First-principles data

## zinc telluride (F-43m, cubic)
r2SCAN results
lattice constant a: 6.112 Å
density: 5.613 g/cm³
mean distance to the nearest neighbour: 2.647 Å
mean distance from Zn to its 4 nearest neighbours: 2.647 Å
measured: a = 6.079 Å (diffraction), density 5.641 g/cm³ (sphalerite type, 298 K, X-ray diffraction)

## YFeO3 (R-3c)
PBEsol results
net moment: 0.52 μB per atom

## Sn<sub>3</sub>Ge<sub>2</sub>Se<sub>10</sub> (P-3m1, trigonal)
rVV10 results
energy of formation: -0.20 eV per atom

## ZrTi2C (C2/m)
LAK results
density of states within about 0.4 eV of the Fermi level: 0.789 states/eV per atom

## TiGe2 (P6222)
PBEsol results
lowest optical phonon at the zone centre (negative if imaginary): 103.0 cm⁻¹

## TaBa<sub>2</sub>O<sub>4</sub> (I4/mmm, tetragonal), at 6 gigapascals
SevenNet-0 (machine-learned potential) results
remark: without LO-TO splitting
top optical phonon: 534 cm⁻¹

## Ca122 (P-3m1, trigonal)
LDA results
remark: not the ground state; doubtful
energy of formation: -0.44 eV per atom

## Ir<sub>3</sub>Mg<sub>2</sub>Sb (P-3m1, trigonal)
HSE06 results
elastic constant C33: 354.4 GPa
elastic constant C44: 80.48 GPa
Poisson's ratio (Hill average): 0.293
longitudinal speed of sound in a polycrystal: 4.818 km/s
transverse speed of sound in a polycrystal: 2.607 km/s
elastic Debye temperature: 349.8 K

## BaNiGa2 (R-3m)
rev-vdW-DF2 results
remark: doubtful: it includes the strain energy of another functional's geometry
energy of formation: -0.41 eV per atom

## NbTaLi<sub>2</sub>Se<sub>6</sub> (R3, rhombohedral)
MACE-MPA-0 (machine-learned potential) results
highest zone-centre vibration of the computed cell: 277.0 cm⁻¹
energy of mixing from LiTaSe3 and LiNbSe3 in the R3c structure: -0.360 meV/atom

## AlB<sub>2</sub>N<sub>3</sub> (Imm2, orthorhombic)
r2SCAN results
longest distance from N to its first shell of neighbours: 1.639 Å

## InZrSc<sub>2</sub> (Pmm2, orthorhombic)
HSE06 results
remark: doubtful: it includes the strain energy of another functional's geometry
energy of formation: -0.26 eV per atom

## Al<sub>2</sub>RhNb (P4/mmm, tetragonal)
MACE-MPA-0 (machine-learned potential) results
elastic constant C44: 120.5 GPa
Poisson's ratio (Hill average): 0.294
longitudinal speed of sound in a polycrystal: 6.471 km/s
transverse speed of sound in a polycrystal: 3.493 km/s
elastic Debye temperature: 470.9 K

## ErTlSe2 (R-3m)
SevenNet-l3i5 (machine-learned potential) results
volume: 29.2 Å³ per atom

## AlRhIrTi (I-4m2, tetragonal)
r2SCAN results
lowest optical phonon at the zone centre (negative if imaginary): 141.6 cm⁻¹

## 1T-cobalt ditelluride
HSE06 results
density of states within about 0.2 eV of the Fermi level: 0.334 states/eV per atom

## α-BFO
r2SCAN results
energy of formation: -1.48 eV per atom

## SnSi9 (R3m)
PBEsol results
remark: without LO-TO splitting
top optical phonon: 492 cm⁻¹

## SnLi<sub>2</sub>K<sub>2</sub>Te<sub>4</sub> (Fmm2, orthorhombic), (001) plane strained biaxially by +1.2%
r2SCAN results
energy relative to the unstrained cell: 1.209 meV/atom
mean in-plane stress, positive in tension: 0.491 GPa

## In<sub>4</sub>Sb<sub>3</sub>Bi (P-43m, cubic), (001) biaxial strain, ε<sub>∥</sub> = +4.5%, ε<sub>⊥</sub> = 0
r2SCAN results
remark: without LO-TO splitting
top optical phonon: 150 cm⁻¹

## Ca<sub>2</sub>As<sub>3</sub>PN<sub>8</sub> (P1, triclinic)
BEEF-vdW results
volume: 13.9 Å³ per atom

## RhIr<sub>2</sub>Ru<sub>3</sub>Mo<sub>2</sub> (Amm2, orthorhombic)
r2SCAN results
energy of formation: -0.25 eV per atom

## AlIn<sub>3</sub>N<sub>2</sub>SbP (Cm, monoclinic)
LDA results
density of states within about 0.2 eV of the Fermi level: 0.122 states/eV per atom

## Mn2CoSn (F-43m), +2.4% uniaxial strain along [111], other dimensions held
HSE03 results
net moment: 2.34 μB per atom
measured: unstrained Mn2CoSn (F-43m): saturation moment per atom 0.745 μB (polycrystal, 5 K, SQUID)

## IrNbHf<sub>2</sub>O<sub>8</sub> (Cmm2, orthorhombic)
r2SCAN results
lattice constant a: 6.742 Å
lattice constant b: 6.761 Å
lattice constant c: 6.279 Å
density: 8.936 g/cm³
mean distance to the nearest neighbour: 2.012 Å

## MgCd5S4Te2 (Cm)
HSE06 results
energy of formation: -0.80 eV per atom

## AlLiRbCsH<sub>6</sub> (P3m1, trigonal)
DD-r2SCANH results
computed band gap: 5.11 eV

## CsCl-type ZrCo
HSE06 results
remark: not the ground state
volume: 17.0 Å³ per atom
measured: volume 16.29 Å³/atom (diffraction)

## SrCd<sub>2</sub>Br<sub>6</sub> (P-62m, hexagonal)
AM05 results
mean electron mass: 0.18 electron masses

## MgTaRu2 (Fm-3m)
r2SCAN results
bulk modulus: 215 GPa

## Sn<sub>2</sub>AuNi<sub>3</sub> (P6/mmm, hexagonal)
rSCAN results
density of states within about 0.2 eV of the Fermi level: 0.552 states/eV per atom

## HgLi<sub>2</sub>SiSe<sub>4</sub> (I-42m, tetragonal)
r2SCAN results
volume: 24.0 Å³ per atom